[LDA] Pd2Si in I4/mmm: near-Fermi-level density of states (DOS, window half-width ≈ 0.2 eV) = 0.323 states/eV per atom, mean Fermi speed = 8.403 10⁵ m/s
[GGA-PBEsol] BaP2O6 in P-31m, on the lattice of RaP2O6: calculated bandgap = 4.53 eV
[MACE-MPA-0 (machine-learned potential)] Cs2Ag2ZrS3Se in P1: B0 = 22 GPa
[GGA-PBEsol] Li2MgTiSe4 in I-4: lowest ω_opt(Γ) (< 0 if imaginary) = 56.06 cm^-1, mean high-frequency relative permittivity = 5.519, n∞ (orientational average) = 2.349, optical birefringence (extraordinary minus ordinary) = 0.044
[GGA-PBEsol] CaIrRuGe2 in I-4m2: cell volume per atom = 17.7 A^3/atom
[GGA-PBEsol] K2SeI4 in I4/mmm: cell volume per atom = 41.6 A^3/atom
[GGA-PBEsol] wurtzite AlAs in P63mc, -2.4% uniaxial strain along [0001]: total energy per atom referenced to zero strain = 5.537 meV per atom, uniaxial stress (+ tensile, − compressive) = -3.192 GPa
[PET-MAD-S 1.6 (machine-learned potential)] ordered Mg0.25Zn0.25Cd0.5Te in Cm, +1.5% biaxial strain in the (010) plane: cell volume per atom = 33.6 A^3/atom
[BLYP] CrTiSi2C4 in P3m1: cell volume per atom = 11.7 A^3/atom
[rigid-ion Morse (force field)] CaZnMg2O4 in Pmm2: cell volume per atom = 10.6 A^3/atom
[r²SCAN] ordered PbSe0.6Te0.4 in Immm, at 4 GPa: maximum first-shell bond length around selenium = 3.107 Å, volume strain εV = -7.038 %
[HSE] K2VMnF6 in Fm-3m: cell volume per atom = 14.6 A^3/atom
[r²SCAN] CsMgN3O6 in R3: cell volume per atom = 13.6 A^3/atom
[GGA-PBEsol] ordered In0.75Ga0.25N in Pm: cell volume per atom = 14.4 A^3/atom
[r2SCAN+rVV10] Ni2Ag3 in R-3m: near-Fermi-level density of states (DOS, window half-width ≈ 0.2 eV) = 0.759 states/eV per atom, spin polarization near the Fermi level = -62.51 %
[r²SCAN] Cd2AgZn in P4mm, on the lattice of Au2AgZn (remark: doubtful): mean Fermi speed = 12.69 10⁵ m/s
[GGA-PBEsol] B3N2As in P3m1: phonon-limited basal-plane resistivity at 300 K = 14.20 micro-ohm cm, phonon-limited electrical resistivity ρc at 300 K = 25.05 micro-ohm cm, dimensionless electron–phonon coupling λel-ph = 0.423, 300 K electron mean free path = 11.57 nm
[r2SCAN+SOC] Ba4Pd2CuAuP4 in Imm2: cell volume per atom = 24.4 A^3/atom
[optB88-vdW] L10 AuCu, -2.4% uniaxial strain along [001] (remark: doubtful: the k-mesh, or the interpolation on it, may be too coarse): total energy per atom referenced to zero strain = 2.034 meV per atom, uniaxial stress (+ tensile, − compressive) = -0.647 GPa
[PET-MAD-S 1.6 (machine-learned potential)] Na2TiF6 in P-62m: lowest ω_opt(Γ) (< 0 if imaginary) = 78.22 cm^-1
[N12] La2Ag3Si in Pmm2: cell volume per atom = 23.2 A^3/atom
[optB88-vdW] Mg2BC2 in I4/mmm: formation energy from the elements = 0.15 eV per atom
[LDA] ordered Cd0.25Zn0.75Se0.75Te0.25 in Cm, -3% uniaxial strain along [001]: calculated bandgap = 0.38 eV
[r²SCAN] ordered AlAs0.8Sb0.2 in I-4m2, -0.5% uniaxial strain along [001] (remark: without LO-TO splitting): highest phonon wavenumber at q = 0 (without LO–TO splitting) = 383 cm^-1
[PET-MAD-S 1.6 (machine-learned potential)] LiGaSe2 in I-42d (remark: without LO-TO splitting): highest phonon wavenumber at q = 0 (without LO–TO splitting) = 339 cm^-1
[BEEF-vdW] BaAu2P4 in I4/mmm: cell volume per atom = 22.6 A^3/atom; vs experiment: BaAu2P4 (Fddd): volume 22.54 Å³/atom (293 K, diffraction)
[AM05] Zr3TiO8 in P-43m, -1.6% biaxial strain in the (001) plane: total energy per atom referenced to zero strain = 8.063 meV per atom, average in-plane normal stress (+ tensile, − compressive) = -7.303 GPa
[r²SCAN] CaCu4As2 in R-3m, +6.75% shear strain between [0001] and [1-100]: average nearest-neighbour interatomic distance = 2.488 Å, minimum distance from Cu to its nearest neighbors = 2.398 Å, maximum first-shell bond length around copper = 3.186 Å
[rev-vdW-DF2] ordered In0.5Al0.5P0.25As0.75 in P3m1: formation energy from the elements = -0.33 eV per atom
[HSE] Mg3Ta2NbN6 in C2/m: calculated bandgap = 0.00 eV
[r²SCAN] MgCu2GeTeSe3 in Cm: formation energy from the elements = -0.51 eV per atom
[r²SCAN] ZnTe in F-43m, +0.8% uniaxial strain along [111] (remark: without LO-TO splitting): highest phonon wavenumber at q = 0 (without LO–TO splitting) = 175 cm^-1; vs experiment: unstrained ZnTe (F-43m): highest zone-centre phonon 176.8 cm⁻¹ (inelastic neutron scattering at room temperature)